## antiperovskite MgCNi<sub>3</sub>, (001) plane strained biaxially by -3.6%
DFT-PBEsol results
DOS near E<sub>F</sub> (about ±0.2 eV): 0.800 states/eV per atom
intraband plasma frequency ω<sub>p</sub> (isotropic average): 3.518 eV
free-carrier plasma energy in the ab plane: 3.526 eV
bare c-axis plasma frequency ω<sub>p</sub>,c: 3.503 eV
⟨ρλ⟩ (orientational average): 10.60 10⁻¹⁶ Ω m²
bulk resistivity × MFP, basal plane: 10.73 10⁻¹⁶ Ω m²
experiment: unstrained MgCNi3 (Pm-3m): plasma energy 2.11 eV (polycrystal, 300 K, Drude-Lorentz fit to infrared conductivity)

## B2 YZn (#221), (001) plane strained biaxially by -2%
AM05 results
DOS near E<sub>F</sub> (about ±0.2 eV): 1.119 states/eV per atom
average Fermi velocity: 2.870 10⁵ m/s
elastic strain energy: 5.790 meV/atom
mean in-plane stress (negative in compression): -1.864 GPa

## Ta (Im-3m), -1% biaxial strain in the (001) plane
DFT-PBEsol results
DOS near E<sub>F</sub> (about ±0.2 eV): 1.296 states/eV per atom
average Fermi velocity: 6.156 10⁵ m/s
intraband plasma frequency ω<sub>p</sub> (isotropic average): 9.154 eV
free-carrier plasma energy in the ab plane: 9.238 eV
bare c-axis plasma frequency ω<sub>p</sub>,c: 8.984 eV
⟨ρλ⟩ (orientational average): 4.110 10⁻¹⁶ Ω m²
experiment: unstrained Ta (Im-3m): plasma energy 7.2 eV (295 K, Drude fit), plasma energy 6.2 eV

## Ru<sub>5</sub>Ir intermetallic (#155)
DFT-PBEsol results
DOS near E<sub>F</sub> (about ±0.2 eV): 0.817 states/eV per atom
G<sub>VRH</sub>: 213.6 GPa
aggregate Young's modulus Y (VRH): 534.2 GPa
C<sub>11</sub>: 639.3 GPa
C<sub>12</sub>: 211.2 GPa
C<sub>13</sub>: 197.9 GPa

## Pd (palladium), uniaxial [001] strain of +2.4%
DFT-PBE results
DOS near E<sub>F</sub> (about ±0.2 eV): 2.249 states/eV per atom
average Fermi velocity: 2.768 10⁵ m/s
intraband plasma frequency ω<sub>p</sub> (isotropic average): 6.970 eV
free-carrier plasma energy in the ab plane: 6.977 eV
bare c-axis plasma frequency ω<sub>p</sub>,c: 6.955 eV
⟨ρλ⟩ (orientational average): 4.293 10⁻¹⁶ Ω m²
experiment: unstrained Pd (Fm-3m): plasma energy 6.5 eV (crystalline, Drude fit), plasma energy 5.5 eV

## VTaCO (#187)
DFT-r2SCAN results
DOS near E<sub>F</sub> (about ±0.2 eV): 0.642 states/eV per atom
average Fermi velocity: 3.105 10⁵ m/s

## TaRuAl2 (I-4m2)
r2SCAN+SOC results
DOS near E<sub>F</sub> (about ±0.2 eV): 0.424 states/eV per atom
average Fermi velocity: 4.656 10⁵ m/s

## hcp La (P63/mmc), at 8 GPa
DFT-PBE results
remark: doubtful
DOS near E<sub>F</sub> (about ±0.2 eV): 1.516 states/eV per atom